Simulation summary

Q: What does mBJ give for In2GeSiO7 (space group Cm)?
A: The theoretical bandgap is 4.73 eV.

Q: What does PBE0@PBE give for Ge2SiN4 (space group Cc)?
A: The theoretical bandgap is 4.68 eV.

Q: What does B3LYP give for Al3PAs2 (space group Imm2) (on the lattice of Ga3PAs2)?
A: The theoretical bandgap is 2.77 eV.

Q: What does GGA-PBEsol give for SnWO5 (space group Pmn21) (-1.2% uniaxial strain along [001])?
A: The theoretical bandgap is 0.72 eV.

Task: estimate the rev-vdW-DF2 result for an ultrathin sheet of PbSnSe3.
Answer: theoretical bandgap 0.00 eV

Q: What does r²SCAN give for RuNiAl2 (space group Cmmm) (+2% uniaxial strain along [100])?
A: The theoretical bandgap is 0.00 eV.

Q: What does vdW-DF-cx give for HfGa (space group P-6m2) (on the lattice of HfZr)?
A: The theoretical bandgap is 0.00 eV.

Task: estimate the vdW-DF result for Y4BiAsO4 (space group C2/m) (-4.5% uniaxial strain along [010], other dimensions held).
Answer: theoretical bandgap 0.00 eV

Task: estimate the PBE+SOC result for IrPt3Al4 (space group Pm).
Answer: theoretical bandgap 0.00 eV

Q: What does GW (G0W0 from PBE) give for NaMgAs (space group P4/nmm) (-1.5% biaxial strain in the (001) plane)?
A: The theoretical bandgap is 1.74 eV.

Task: estimate the r2SCAN0 result for LiCr3O8 (space group Pnnm) (+1% uniaxial strain along [001]) (remark: not the ground state).
Answer: theoretical bandgap 4.00 eV

Q: What does PBE0@PBE give for HfZrGe2O8 (space group I-4m2) (-1.5% biaxial strain in the (001) plane)?
A: The theoretical bandgap is 7.00 eV.

Q: What does HSE give for sodium selenate (Na2SeO4) (space group Fddd)?
A: The theoretical bandgap is 5.27 eV.

Task: estimate the LDA result for Pt3Ni2Ge2Si3 (space group Cmmm) (at 8 GPa).
Answer: theoretical bandgap 0.00 eV

Q: What does PBE0@PBE give for wolframite-type MgWO4 (space group P2/c) (+1.6% biaxial strain in the (100) plane, other dimensions held)?
A: The theoretical bandgap is 5.79 eV.
When unstrained MgWO4 (wolframite, P2/c) is measured, the band gap is 4.06 eV (direct, optical absorption).

Task: estimate the r²SCAN result for scheelite-type silver pertechnetate (space group I41/a) (+3% uniaxial strain along [001]).
Answer: theoretical bandgap 1.67 eV

Task: estimate the HSE06@PBE result for sodium germanate (Na2GeO3) (space group Cmc21) (+1.5% biaxial strain in the (001) plane).
Answer: theoretical bandgap 4.85 eV

Task: estimate the rSCAN result for Nb2AsP (space group Imm2).
Answer: theoretical bandgap 0.00 eV

Q: What does GGA-PBEsol give for cadmium thiogermanate (Cd4GeS6) (space group Cc) (on the lattice of Cd4SiS6)?
A: The theoretical bandgap is 1.31 eV.
Experiment gives unstrained Cd4GeS6 (Cc) a band gap of 2.52 eV.

Task: estimate the HSE result for Ba2ZrTiO6 (space group Fm-3m).
Answer: theoretical bandgap 3.89 eV
Measurements on Ba2ZrTiO6 (alloy, Pm-3m) find a band gap of 3.3 eV (diffuse reflectance).

Task: estimate the HSE06@PBE result for CsInO2 (space group P63/mmc).
Answer: theoretical bandgap 3.60 eV

Task: estimate the GGA-PBE result for HfZrC2 (space group R-3m) (-2.4% uniaxial strain along [1-100]).
Answer: theoretical bandgap 0.00 eV

Q: What does GGA-PBE give for B1 scandium nitride (-1.6% uniaxial strain along [110])?
A: The theoretical bandgap is 0.00 eV.
In experiments on unstrained ScN (Fm-3m), the band gap is 0.9 eV.

Task: estimate the GGA-PBEsol result for MgZn5O6 (space group P3m1) (-2% uniaxial strain along [1-100]).
Answer: theoretical bandgap 0.93 eV